Calculated properties

Within MACE-MPA-0 (machine-learned potential), ordered AlP₀.₅Sb₀.₅ in R-3m is found to have a volume of 19.5 Å³ per atom.
Within SevenNet-0 (machine-learned potential), ZrSn₃S₇Te in R3m is found to have a volume of 25.2 Å³ per atom.
ordered Ga₀.₇₅Al₀.₂₅N in P-43m (biaxially strained by -2% in the (001) plane) was studied in PBEsol, where its volume equals 10.9 Å³ per atom.
Cu₂CdTiTe₄ in I-42m (uniaxial strain ε = +0.5% along [110]) was studied in PBEsol, where its volume equals 28.8 Å³ per atom.
Within PBEsol, MgCd₂S₂Se in P3m1 is found to have a volume of 25.1 Å³ per atom.
ordered Sn₀.₁Ge₀.₉ in Imm2 (uniaxial strain ε = +0.8% along [001]) was studied in GFN1-xTB (tight binding), where its volume equals 25.0 Å³ per atom.
Within PBE+D3(BJ), CuSb₂GaSe₅ in P3m1 is found to have a volume of 22.4 Å³ per atom.
Within PBEsol, LAO (LaAlO₃) in Imma (pressure: 3 GPa) is found to have a volume of 10.6 Å³ per atom. Measurements on LaAlO3 (Pm-3m) at ambient pressure find a volume of 11.08 Å³/atom (diffraction).
Within PBEsol, cubic tungsten(VI) oxide is found to have a volume of 13.8 Å³ per atom. Experiment gives WO3 (P21/c) a volume of 13.22 Å³/atom (diffraction).
Within PBEsol, SnZr₂SiO₈ in Cmm2 is found to have a volume of 11.3 Å³ per atom.
CoNi₄Si₁₀ in Immm (uniaxial strain ε = +1% along [001]) was studied in MACE-MPA-0 (machine-learned potential), where its volume equals 13.4 Å³ per atom.
HfMoCo2Si2 in Pmc21 was studied in PBE, where its volume equals 13.5 Å³ per atom.
Within PBEsol+D3(BJ), cubic zinc selenide is found to have a volume of 21.8 Å³ per atom. Measurements on ZnSe (F-43m) find a volume of 22.55 Å³/atom (diffraction).
Within LDA, rock-salt tantalum carbide in Fm-3m is found to have a volume of 10.7 Å³ per atom. Experimentally, it has a volume of 11.04 Å³/atom (diffraction).
LiAuB2Si2 in P-3m1 was studied in PET-OMat-S (machine-learned potential), where its volume equals 13.5 Å³ per atom.
Within PET-MAD-S 1.6 (machine-learned potential), NbAl₅ in P6₃22 (uniaxial strain ε = +0.8% along [0001]) is found to have a volume of 16.0 Å³ per atom.
Within PET-OMat-S (machine-learned potential), 4H-zinc sulphide (biaxially strained by -2.25% in the (0001) plane) is found to have a volume of 19.6 Å³ per atom. In the lab, unstrained ZnS (4-layer polytype, P63mc) shows a volume of 19.81 Å³/atom (diffraction).
Within PBE, KCoNiIn₉ in P-6m2 (biaxially strained by +1.2% in the (10-10) plane) is found to have a volume of 25.0 Å³ per atom.
Within PBEsol, BaCoSO in Cmcm (uniaxial strain ε = +1.5% along [010]) is found to have a volume of 18.4 Å³ per atom.
Be₂TaScSn₂ in P-3m1 (pressure: 4 GPa) was studied in AM05, where its volume equals 16.2 Å³ per atom.
cesium sodium indium chloride (Cs₂NaInCl₆) in Fm-3m was studied in LAK, where its volume equals 29.1 Å³ per atom.
AgCrS2 in R3m was studied in PBEsol, where its volume equals 17.4 Å³ per atom. When it is measured, the volume is 17.93 Å³/atom (4 K, diffraction).
alpha-nickel(II) sulfide in P6₃/mmc was studied in PET-OMat-S (machine-learned potential), where its volume equals 13.3 Å³ per atom. Experiment gives it a volume of 13.71 Å³/atom (300 K, diffraction).
Within PBE+D3(BJ), VHfSSe3 in Pm is found to have a volume of 20.9 Å³ per atom.
Within r2SCAN, TiAgAl in P3m1 is found to have a volume of 16.6 Å³ per atom.
ordered Sn₀.₅Ge₀.₅ in Fmmm was studied in CHGNet 0.3.0 (machine-learned potential), where its volume equals 25.2 Å³ per atom.
LuYAl₂O₆ in Pmma (Pmma-ordered, unlike-pair fraction 67%) was studied in PBE, where its volume equals 10.2 Å³ per atom.
Hf₂TiMoC₄ in C2/m (uniaxial strain ε = -1% along [010]) was studied in r2SCAN, where its volume equals 11.2 Å³ per atom.
InAlSbAs in R3m was studied in PET-MAD-S 1.6+D3(BJ) (machine-learned potential), where its volume equals 28.4 Å³ per atom.
Within PBE, ScNaSn in F-43m is found to have a volume of 26.0 Å³ per atom.
ZrSiC2 in P3m1 (P3m1 order with 38% unlike pairs) was studied in PBEsol, where its volume equals 13.2 Å³ per atom.
mercury telluride (HgTe) in P3₂21 (uniaxial strain ε = -0.75% along [1-100]) was studied in PET-OMAD-S+D3(BJ) (machine-learned potential), where its volume equals 27.5 Å³ per atom. In the lab, unstrained HgTe (F-43m) shows a volume of 34.01 Å³/atom (diffraction).